Computed values

DFT (r2SCAN) gives tetragonal MgK2B4N4H20 (I41/a) a minimum N–H interatomic distance of 1.02 Å, a minimum B–H interatomic distance of 1.23 Å, a minimum Mg–N interatomic distance of 2.08 Å and a minimum K–H interatomic distance of 2.55 Å.

r2SCAN+rVV10 gives rhombohedral AcRbSeS (R3m) a convex hull distance ΔE_hull of 40 meV per atom, a cohesive energy of 4.71 eV atom⁻¹, a theoretical density of 5.10 g cm⁻³ and a spin-orbit-corrected formation energy per atom of -2.096 eV atom⁻¹.

r2SCAN+rVV10 gives monoclinic CrBi3Se6 (P21/m) an absolute local spin moment on Cr including SOC of 2.95 μ_B.

DFT (r2SCAN) gives rhombohedral K2LiAlF6 (R-3m) a V/N of 12 Å³/atom. As measured, it has a volume of 12.56 Å³/atom (diffraction).

r2SCAN+U gives orthorhombic Co3La4O10 (Fmm2) a formation enthalpy of -2.7 eV atom⁻¹.

DFT (r2SCAN) predicts that monoclinic RhMg2GeSi (C2/m) has a C44 of 27.8 GPa, a C55 of 63.6 GPa, a C66 of 46.9 GPa, a C15 of 3.8 GPa, a C25 of 12.8 GPa and a C35 of 1.0 GPa.

DFT (r2SCAN) predicts that tetragonal ZrGaSe (P4/nmm) has a closest Ga–Ga contact distance of 2.60 Å and a minimum Zr–Se interatomic distance of 2.76 Å.

DFT (r2SCAN) predicts that orthorhombic AlAu2Cu4 (Cmmm) has a N_3d(EF) of Cu in states/(eV·Cu atom) of 0.12, a N_5d(EF) of Au in states/(eV·Au atom) of 0.12 and a N_3p(EF) of Al in states/(eV·Al atom) of 0.63.